Calculated properties

Compound	Symmetry	Case	Method	Result	measured
ScPdGa	Pnma	-	DFT (r2SCAN)	share of sunlight that a flat surface absorbs 42 %; plasmonic quality −ε1/ε2 at 633 nm 0.22; reflectance at 633 nm 52 %; transmittance of daylight through a film 10 nm thick 34 %; contrast of the reflectance between polarisations at 633 nm 12 points; ratio of the second-greatest to the greatest of the three principal plasma energies 0.79	-
A15 trimolybdenum silicide	Pm-3n	-	linear response in PBEsol	electron-phonon coupling λ 0.41	-
half-Heusler DyPdBi	-	-	PBEsol, quasi-harmonic to first order	mean linear thermal expansion at 300 K by PBEsol 11.0 10⁻⁶/K; mean linear thermal expansion from 300 to 1000 K by PBEsol 11.3 10⁻⁶/K; mean Grüneisen parameter at 300 K by PBEsol 1.77; thermal pressure coefficient at 300 K by PBEsol 2.96 MPa/K	-
Cu3SbS4	P-43m	-	hybrid DFT (HSE06)	computed least direct gap 1.70 eV; density 3.80 g/cm³; energy above competing phases 224 meV/atom	Cu3SbS4 (famatinite, I-42m): density 4.52 g/cm³ (given as specific gravity); Cu3SbS4 (tetragonal famatinite, I-42m): band gap 0.9 eV (ceramic, 300 K, diffuse reflectance)
AcTe	P6_3/mmc	-	DFT (r2SCAN)	net magnetic moment 0.00 μB per atom	-
CsBiHgSe3	Cmcm	gap: own, wavelength: 2000, thickness: 500	r2SCAN+rVV10	birefringence at 2000 nm 0.594	-
cristobalite-like germanium diselenide	I-42d	-	GW (G0W0@r2SCAN)	computed band gap 2.78 eV	GeSe2 (amorphous): optical gap 2.2 eV (optical absorption)
TaSb	P6_3/mmc	-	r2SCAN+rVV10	net magnetic moment 0.00 μB per atom	-
ThOsI	P-3m1	-	DFT (r2SCAN)	density 9.40 g/cm³; energy above competing phases 35 meV/atom; cohesive energy 5.95 eV/atom; states at Fermi level 0.54 per eV per atom	-
BeNH (beryllium imide)	P4/nmm	-	DFT (r2SCAN)	volume 7.3 Å³ per atom	-
K2Ta4O11	R-3c	-	DFT (r2SCAN)	net magnetic moment 0.00 μB per atom	-
K2Pb2O3	R-3m	-	DFT (r2SCAN)	formation energy -1.37 eV per atom	-